Simulation summary

Crystal, Symmetry, Case, observed, Functional, Remark, Result
FePt3, Pm-3m, in the Ni3Fe lattice, "unstrained FePt3 (Cu3Au type, Pm-3m): ordered moment = 3.3 μB (for Fe, 0 K, saturation moment)", LAK, -, average DOS within approximately ±0.2 eV of the Fermi level 0.648 states/eV per atom; Fermi-surface average of vF 4.939 10⁵ m/s; near-EF spin polarization -36.15 %; max. atomic spin moment ms 3.240 μ_B
HfZrO4, P-4m2, -, -, LDA, -, length of lattice vector a 3.547 angstrom; c 5.107 angstrom; density ρ 8.624 g/cm3; average nearest-neighbor distance 2.060 angstrom
AlBi2Ga, R3m, -, -, PBEsol, -, single-crystal elastic constant C44 19.01 GPa; νH 0.284; longitudinal wave velocity of the polycrystalline aggregate 3.259 km/s; aggregate shear-wave velocity VS 1.789 km/s; ΘD (elastic) 187.2 K
LiMgSr4, I422, biaxially strained by +3% in the (100) plane, -, MACE-MPA-0 (machine-learned potential), -, strain-induced change in total energy 5.339 meV atom⁻¹; average in-plane stress (σxx + σyy)/2 (tensile > 0) 0.637 GPa
ZnGeN2, R3m, -, ZnGeN2 (Pna21): band gap = 3.3 eV (approximate value), HSE06, -, calculated Eg 0.44 eV
Ge2TaZr, Pmm2, uniaxial strain ε = -0.8% along [010], -, PBEsol, -, length of lattice vector a 3.063 angstrom; cell parameter along the b axis 4.284 angstrom; c 5.376 angstrom; density ρ 9.826 g/cm3; average nearest-neighbor distance 2.764 angstrom; minimum first-shell distance around Ta 2.740 angstrom
Fe3Li3O8Pd, R-3m, biaxially strained by +1.6% in the (0001) plane, -, revTPSS, -, magnetic moment 1.00 μB/atom
As8Ge3Sn3, R3, -, -, SevenNet-l3i5 (machine-learned potential), -, formation energy 0.13 eV atom⁻¹
MgCd2O3, P-3m1, -2% biaxial strain in the (0001) plane, -, MACE-MPA-0 (machine-learned potential), -, strain-induced change in total energy 7.076 meV atom⁻¹; average in-plane stress (σxx + σyy)/2 (tensile > 0) -4.707 GPa
mercury(II) sulfide (HgS), P63mc, -, HgS (P3121): highest zone-centre phonon = 342 cm⁻¹ (Raman and infrared spectroscopy), PBEsol+D3, without LO-TO splitting, highest optical phonon frequency at Γ 308 cm⁻¹
Au2GaGd2P, P-6m2, -, -, SevenNet-0 (machine-learned potential), -, single-crystal elastic constant C44 21.55 GPa
hcp Ru, P63/mmc, at 4 GPa, -, PBE, -, average DOS within approximately ±0.2 eV of the Fermi level 0.785 states/eV per atom
phenacite-type trigermanium tetranitride, -, biaxially strained by -1% in the (0001) plane, -, PBE, -, strain perpendicular to the (0001) plane 0.491 %
CaO2Pb, Pmma, -, -, PBEsol, -, bulk modulus B0 65 GPa
Ge2HfN4, R3m, -, -, PET-OMAD-S (machine-learned potential), -, formation energy -0.54 eV atom⁻¹
CoNi3Si8, Pm-3m, biaxially strained by +1.6% in the (110) plane, -, PBE, doubtful, average DOS within approximately ±0.4 eV of the Fermi level 0.185 states/eV per atom
CdO3SZn3, Pm, biaxially strained by +1.5% in the (001) plane, -, PET-OMat-S (machine-learned potential), -, volume per atom 15.8 A^3/atom
CrH2InO4, Pm, -, -, PBE, -, volume per atom 9.2 A^3/atom
BaMn3V4O12, P1, -, -, PBE+U, -, length of lattice vector a 6.553 angstrom; cell parameter along the b axis 6.609 angstrom; c 6.613 angstrom
AlGa2In3P6, P3m1, biaxially strained by +2.4% in the (0001) plane, -, PBEsol, -, calculated Eg 0.58 eV
SbSe3, P4/mmm, -, -, PBE, without LO-TO splitting, highest optical phonon frequency at Γ 113 cm⁻¹
BaCaIrO4, I4mm, -, -, PBEsol, -, formation energy -2.01 eV atom⁻¹
Ge2SbGaTe5, P3m1, +2.4% biaxial strain in the (0001) plane, -, RPBE, doubtful, average DOS within approximately ±0.2 eV of the Fermi level 0.184 states/eV per atom
N2SiSr, P4/nmm, -, -, PBEsol, doubtful, average DOS within approximately ±0.2 eV of the Fermi level 0.079 states/eV per atom